crystal; space group; experiment; functional; E_form [eV per atom]
ThS; Fm-3m; formation enthalpy -100 kcal/mol (298 K); DFT-PBE; -1.85
tetragonal KHF2; -; formation enthalpy -927.7 kJ/mol (298.15 K); r2SCAN0; -2.47
crednerite CuMnO2; -; -; revPBE; -1.13
Tm2CdS4; Fd-3m; -; HSEsol; -1.91
monoclinic Ga2S3; Cc; formation enthalpy -122.8 kcal/mol (298 K); optB86b-vdW; -0.70
K2WO4; C2/m; formation enthalpy -1510.3 kJ/mol; B3LYP; -2.41
RhSi; P2_1/c; RhSi (P213): formation enthalpy -122.17 kJ/mol; MACE-MPA-0 (a learned potential that was trained on PBE), at its own relaxed structure and not DFT's; -0.81
Ba5Nb4O15; P-3m1; -; DFT-r2SCAN; -3.22
demicheleite-(I) (BiSI); -; formation enthalpy -116.3 kJ/mol (powder, 298 K, decomposition pressure measurements); revPBE+D3; -0.49
B2 HfRu; -; formation enthalpy -184 kJ/mol (by calorimetry); revTPSS; -0.79
berthierite (FeSb2S4); Pnma; formation enthalpy -256.2 kJ/mol, or -0.3793 eV/atom (298.15 K, critical compilation of equilibrium and calorimetric data); DFT-r2SCAN; -0.34
δ3-MoN; -; MoN (phase not stated): formation enthalpy -17 kcal/mol; r2SCAN+D3; -0.57
β-brass (CuZn); Pm-3m; formation enthalpy -0.12 eV/atom; PBE0; -0.12
hexagonal InGaO3; P6_3/mmc; -; BEEF-vdW; -1.70
otavite (CdCO3); R-3c; formation enthalpy -178.2 kcal/mol (298 K); optB88-vdW; -1.49
rutile GeO2; P42/mnm; formation enthalpy -138.7 kcal/mol (tetragonal, 298 K); DFT-r2SCAN; -1.82
CoTiO3; R-3; formation enthalpy -1207 kJ/mol, or -2.5027 eV/atom (298 K); revPBE; -1.95
TmPt2; Fd-3m; -; DFT (LDA); -1.15
rocksalt LaSe; Fm-3m; formation enthalpy -398.5 kJ/mol (298.15 K, derived from measured atomisation enthalpy, Knudsen effusion mass spectrometry); r2SCAN+D4; -2.27
CrAs; Pnma; -; HSEsol; -0.44
monoclinic ZnAs2; -; formation enthalpy -0.11 eV/atom (298 K); r2SCAN-L; -0.19
L12 NbRh3; -; -; BEEF-vdW; -0.52
rhombohedral KIO3; -; KIO3 (P1): formation enthalpy -508 kJ/mol (298 K); DFT (LDA); -1.20
hetaerolite (ZnMn2O4); -; formation enthalpy -1337 kJ/mol (hetaerolite, 298.15 K); DFT-PBEsol; -1.62